Calculated properties

At the PBE+D3(BJ) level, ZrCl (space group R-3m) shows an atomic volume of 22.2 A^3/atom. Measurements on it find a volume of 22.37 Å³/atom (diffraction).
According to DFT (PBEsol), InBP₂ (space group R3m) has an atomic volume of 17.9 A^3/atom.
At the PET-MAD-S 1.6 (machine-learned potential) level, HfMoO₅ (space group Cm) shows an atomic volume of 14.3 A^3/atom.
According to DFT (PBE), In₂Al₂P₂SbAs (space group Pm) has an atomic volume of 26.9 A^3/atom.
According to DFT (PBEsol), Ca2Ir3O8 (space group R-3m) has an atomic volume of 12.9 A^3/atom.
At the r2SCAN meta-GGA level, SnSiO₄ (space group Cmmm) shows an atomic volume of 9.9 A^3/atom.
According to DFT (PBEsol), B2 NiMn (space group Pm-3m) has an atomic volume of 11.9 A^3/atom. Measurements on it find a volume of 13.23 Å³/atom (diffraction).
At the DFT (PBE) level, Pb₄Sn₄S₄Te₃Se (space group R3m) shows an atomic volume of 30.0 A^3/atom.